- B1 YN, +2% uniaxial strain along [001], other dimensions held: HSE06 computed E_g^dir 1.559 eV, strain energy 5.609 meV atom⁻¹, uniaxial stress (tension positive) 5.923 GPa [experimental value: unstrained YN (Fm-3m): smallest direct gap = 1.45 eV (powder, optical absorption edge)]
- Zr3HfS3Se5 (space group Cm, #8), +4.5% shear strain between [010] and [100]: HLE16 computed E_g 0.8 eV
- CaTe (space group R-3m): rev-vdW-DF2 (remark: doubtful) electron effective mass m* 0.28 m_0
- SnGe5Se5Te (space group P3m1, #156): PBEsol volume per atom 23 Å³ per atom
- Co3Fe5 (space group I4/mmm, #139): SCAN+rVV10 D(E) averaged from about 0.2 eV below to about 0.2 eV above E_F 0.225 states/eV per atom, spin polarization around the Fermi energy 22.40 %, largest local spin magnetic moment μ_spin 2.867 Bohr magnetons
- Ni2PdPtMn2 (space group P4/mmm, #123): PBEsol volume per atom 13 Å³ per atom
- VRuO3 (space group R-3, #148): PBEsol (remark: doubtful: the smearing may have much effect on the result) total magnetic moment per atom 0.2 μB/atom
- Al6Rh3Ni2Co (space group Pm, #6): PBEsol D(E) averaged from about 0.4 eV below to about 0.4 eV above E_F 0.436 states/eV per atom, spin polarization around the Fermi energy 1.57 %, largest local spin magnetic moment μ_spin 0.154 Bohr magnetons
- Kr (space group Fm-3m, #225), at 3 GPa: TASK electron effective mass m* 0.42 m_0 [experimental value: Kr (solid, Fm-3m) at ambient pressure: electron mass = 0.5 m_e (from Wannier series of methyl iodide impurity, impurity absorption spectra)]
- Zn4Co3Fe (space group P4/mmm, #123): SevenNet-l3i5 (machine-learned potential) volume per atom 12 Å³ per atom
- Ti7Te (space group Fm-3m, #225), at 9 GPa: BEEF-vdW volume per atom 16 Å³ per atom
- In3BN2P2 (space group P3m1, #156), -3.6% biaxial strain in the (0001) plane, other dimensions held: HSE06 D(E) averaged from about 0.2 eV below to about 0.2 eV above E_F 0.066 states/eV per atom
- AlIn5P3Sb3 (space group P3m1, #156): PBEsol lowest optical-branch frequency at the BZ center (negative for an imaginary mode) 21.54 1/cm
- Pt5LaAs (space group P4/mmm, #123): PET-OMat-S (machine-learned potential) volume per atom 18 Å³ per atom
- MnN2Se2 (space group P-3m1, #164): r2SCAN+rVV10 total magnetic moment per atom 0.6 μB/atom
- ZrHfN2 (space group C2/m, #12): PBEsol computed E_g 0.0 eV